DFT results

| compound | space group | system | functional | remark | result | experiment |
|---|---|---|---|---|---|---|
| defect chalcopyrite HgAl<sub>2</sub>Te<sub>4</sub> | - | - | GGA-PBEsol | - | formation energy -0.3 eV/atom | - |
| Ga7AlN2P6 | R3m | - | MACE-MPA-0 (machine-learned potential) | - | volume 18 Å³/atom | - |
| WC-type molybdenum monophosphide | - | - | revPBE | - | density of states within about 0.2 eV of the Fermi level 0.385 states/eV per atom; mean Fermi velocity 6.271 10⁵ m/s | - |
| Cd2TiSnO6 | R3 | +1.6% biaxial strain in the (0001) plane | r²SCAN | - | calculated band gap 2.6 eV | - |
| Nb<sub>3</sub>CN<sub>2</sub> | C2/m, monoclinic | ε<sub>biax</sub> = -0.75% in the (001) plane | PET-OMAD-S (machine-learned potential) | - | energy relative to the unstrained cell 1.905 meV/atom; mean in-plane stress, positive in tension -3.906 GPa | - |
| PbSnCS | R3m, rhombohedral | lattice parameters set to PbSnCSe values | rev-vdW-DF2 | - | mean distance to the nearest neighbour 2.415 Å; mean distance from the S site to its 3 nearest neighbours 2.677 Å | - |
| HfVS4 | P-3m1 | +1% biaxial strain in the (0001) plane | GGA-PBE | - | magnetic moment 0.2 μB/atom | - |
| TaInO<sub>2</sub> | P-6m2, hexagonal | - | GGA-PBE | doubtful | mean Fermi velocity 4.681 10⁵ m/s | - |
| Ru<sub>2</sub>GaP | P2<sub>1</sub>, monoclinic | [001] axis strained uniaxially by -2% | DFT-LDA | doubtful: the gap is so narrow that the bands may be crossed or inverted | calculated band gap 0.0 eV | - |
| MnSnTe<sub>3</sub> | R3, rhombohedral | - | GGA-PBEsol | - | magnetic moment 0.6 μB/atom | - |
| SnC<sub>2</sub>O<sub>6</sub> | C222, orthorhombic | - | r²SCAN | - | calculated band gap 2.4 eV | - |
| Be<sub>12</sub>Ta | I4/mmm, tetragonal | - | GGA-PBE | - | density of states within about 0.4 eV of the Fermi level 0.183 states/eV per atom; shear modulus (Hill average) 143.6 GPa; Young's modulus (Hill average) 319.7 GPa; elastic constant C11 378.2 GPa; elastic constant C12 -7.13 GPa; elastic constant C13 60.58 GPa | Young's modulus 310 GPa (266 K) |
| TaW<sub>3</sub>S<sub>4</sub>Se<sub>4</sub> | P3m1, trigonal | - | GGA-PBE | doubtful: it includes the strain energy of another functional's geometry | formation energy -0.7 eV/atom | - |
| ScSr<sub>2</sub>BiO<sub>6</sub> | Imm2, orthorhombic | - | optB86b-vdW | doubtful | hole mass (harmonic mean over directions) 1.199 m_e | - |
| SnAsGe2 | Pmm2 | at 8 GPa | GGA-PBEsol | - | longest distance from Ge to its first shell of neighbours 2.799 Å; change in volume -8.438 % | - |
| GdGa<sub>3</sub>O<sub>6</sub> | Cm, monoclinic | lattice parameters set to InGa<sub>3</sub>O<sub>6</sub> values | HSEsol | - | magnetic moment 0.7 μB/atom | - |
| Y<sub>2</sub>ScGaN<sub>4</sub> | R-3m, rhombohedral | lattice parameters set to Y<sub>2</sub>ScInN<sub>4</sub> values | GGA-PBE | - | lowest optical phonon at the zone centre (negative if imaginary) -32.04 cm⁻¹ | - |
| TaNbP<sub>2</sub> | P-6m2, hexagonal | 4 GPa | PBE+rVV10L | - | density of states within about 0.2 eV of the Fermi level 0.167 states/eV per atom; mean Fermi velocity 3.697 10⁵ m/s | - |
| HgGaSeTe | P4/mmm, tetragonal | - | optB86b-vdW | - | density of states within about 0.2 eV of the Fermi level 0.424 states/eV per atom; mean Fermi velocity 7.931 10⁵ m/s | - |
| B3 aluminium arsenide | - | 3 GPa | DFT-LDA | - | static dielectric constant 11 | AlAs (F-43m) at ambient pressure: static permittivity 10.06 (300 K, derived from the measured refractive index) |
| osmium monosilicide (OsSi) | Pm-3m, cubic | sheared by +4.5% between the [110] and [001] axes | optB88-vdW | - | shear stress 3.745 GPa | - |
| BaSrO2 | R-3m | -2.4% biaxial strain in the (11-20) plane | PET-OMat-S (machine-learned potential) | - | energy relative to the unstrained cell 11.04 meV/atom; mean in-plane stress, positive in tension -3.807 GPa | - |
| HfO2 | Pca21 | - | rev-vdW-DF2 | - | hole mass (harmonic mean over directions) 1.794 m_e | - |
| Sc<sub>4</sub>Mn<sub>2</sub>Ni<sub>2</sub>Ge<sub>3</sub> | Cmcm, orthorhombic | - | GGA-PBE | - | lattice constant a 4.104 Å; lattice constant b 9.835 Å; lattice constant c 18.51 Å | - |
| Au2Na3Ag3Se4 | Cm | - | HSE06@PBE | - | calculated band gap 1.3 eV | - |
| calcium-ferrite-type CaCo<sub>2</sub>O<sub>4</sub> | - | +1% strain along [100], no Poisson relaxation | GGA-PBEsol | - | electron effective mass 1.50 m_e | - |
| theta-aluminum(III) oxide | - | - | BLYP+D3(BJ) | - | hole mass (harmonic mean over directions) 3.663 m_e | - |
| w-aluminium nitride | - | ε<sub>biax</sub> = +1.5% in the (0001) plane | r²SCAN+D3(BJ) | - | calculated smallest direct gap 4.640 eV | unstrained AlN (wurtzite, P63mc): band gap 6.28 eV (300 K) |
| Sr<sub>2</sub>HfTiO<sub>6</sub> | P4/m, tetragonal | ε<sub>biax</sub> = +1.5% in the (001) plane | GGA-PBE | - | electron effective mass 0.72 m_e | - |
| Sn<sub>2</sub>Ge<sub>3</sub>Se<sub>3</sub>Te<sub>2</sub> | R3m, rhombohedral | +2.4% strain along [010], no Poisson relaxation | HSE | doubtful: the step to a band edge, which was taken from another method's bands, may not hold here | calculated smallest direct gap 0.385 eV | - |
| CdMn<sub>2</sub>ZnTe<sub>4</sub> | Cm, monoclinic | - | GGA-PBEsol | - | largest spin moment on one atom 4.259 μB | - |
| SbAsV2O8 | P1 | on the lattice of SbAsTa2O8 | HSEsol | - | calculated smallest direct gap 2.117 eV | - |